First-principles data

Crystal  Symmetry  Case  Method  Remark  Volume [Å3/atom]  experiment
tetragonal WO3  P4/ncc  -1.5% [001] uniaxial strain  PET-OMAD-S (machine-learned potential)  -  13.6  unstrained WO3 (P4/ncc): volume 13.74 Å³/atom (diffraction)
rhombohedral Ag3 Cu3 Sn2  R3m  P = 4.5 GPa  PBEsol  -  15.5  -
rhombohedral Ag1 I1 Ni2 O6  R3  (0001) biaxial strain, ε = -1%  PBEsol  not the ground state  11.3  -
rhombohedral Hf2 Mg1 Pt4 Zn1  R-3m  -  optB88-vdW  -  16.9  -
triclinic C4H12I4N2  P-1  -  r²SCAN+D3(BJ)  -  14.4  volume 14.74 Å³/atom (295 K, diffraction)
orthorhombic Co2 Nb1 Ru2 W1  Imm2  -  HSE06  -  14.0  -
Hf2ZrNi4Si4  Immm  -1% uniaxial strain along [001]  MACE-MPA-0 (machine-learned potential)  -  14.1  -
orthorhombic Al1 Cu2 Rh2 Ti3  Pmm2  -  PET-OMat-S (machine-learned potential)  -  14.7  -